HSEsol gives MgGa2Se4 in I-4 a theoretical band gap of 2.91 eV. Experiment gives it a band gap of 2.96 eV (defect chalcopyrite-like, tetragonal, powder, 300 K, UV-Vis-NIR diffuse reflectance).

GW (G0W0 from HSE06) predicts that Ni2In-type barium hydride (start: HSE06) has a theoretical band gap of 3.78 eV.

r²SCAN+rVV10 gives NbON in P4/nmm a theoretical band gap of 0.44 eV. As measured, NbON (P21/c) has a band gap of 2.1 eV (film).

DFT-HSE06 predicts that GeOsS in Pmn2_1 has a theoretical band gap of 1.42 eV.

DFT-HSE06 predicts that Be3HCl5 in C2/m has a theoretical band gap of 7.48 eV.

DFT-HSE06 predicts that aluminium fluoride (AlF3) in Cmmm has a theoretical band gap of 10.02 eV. When AlF3 (R-3c) is measured, the band gap is 11.0 eV (approximate value).

DFT-HSE06 predicts that barium strontium molybdenum oxide (BaSrMo2O8) in P-3m1 has a theoretical band gap of 6.10 eV. As measured, BaSrMo2O8 (alloy, I41/a) has a band gap of 4.71 eV (nanostructure, UV-visible absorption).

r²SCAN+U predicts that rubidium palladium chromium fluoride (RbPdCrF6) in Amm2 has a theoretical band gap of 1.52 eV.

DFT-HSE06 gives HfSeS in P3m1 a theoretical band gap of 1.43 eV.

DFT-r2SCAN predicts that calcium manganese nitride (CaMn2N2) in Immm has a theoretical band gap of 0.44 eV.

DFT-HSE06 gives Rb2LiIrI6 in P-3m1 a theoretical band gap of 2.50 eV.

DFT-r2SCAN gives Rb2Ba2Bi3 intermetallic in I2_13 a theoretical band gap of 0.00 eV.

DFT-HSE06 gives potassium hexafluoroantimonate(V) (KSbF6) in P312 a theoretical band gap of 8.01 eV.

r²SCAN0 predicts that cesium beryllium fluoride (CsBeF3) in Pnma has a theoretical band gap of 10.15 eV.

DFT-r2SCAN gives rubidium mercury fluoride (Rb2HgF4) in P4/mmm a theoretical band gap of 2.64 eV.

an optimally tuned hybrid predicts that calcium silicon nitride (CaSiN2) in I-42d has a theoretical band gap of 5.97 eV. Experimentally, CaSiN2 (Pbca) has an optical gap of 4.5 eV (at an unstated temperature, by diffuse reflectance).

BEEF-vdW predicts that L12 Pt3Hf has a theoretical band gap of 0.00 eV.

DFT-HSE06 gives spinel ZnY2Se4 a theoretical band gap of 1.08 eV.

DFT-HSE06 predicts that LaSeS in Immm has a theoretical band gap of 2.03 eV.

DFT-HSE06 predicts that KAuBr3 in I4/mmm has a theoretical band gap of 0.47 eV.

DFT-HSE06 predicts that calcium copper arsenide (CaCuAs) in P6_3/mmc has a theoretical band gap of 0.64 eV.

r²SCAN+rVV10 predicts that rock-salt dysprosium monosulfide (remark: 4f levels left out) has a theoretical band gap of 0.00 eV.

DD-RSH-CAM with spin-orbit coupling gives calcium copper zinc phosphide (Ca2CuZn2P3) in P6_3/mmc a theoretical band gap of 0.93 eV.

an optimally tuned hybrid with spin-orbit coupling gives BaTiN2 in I-42d a theoretical band gap of 2.65 eV.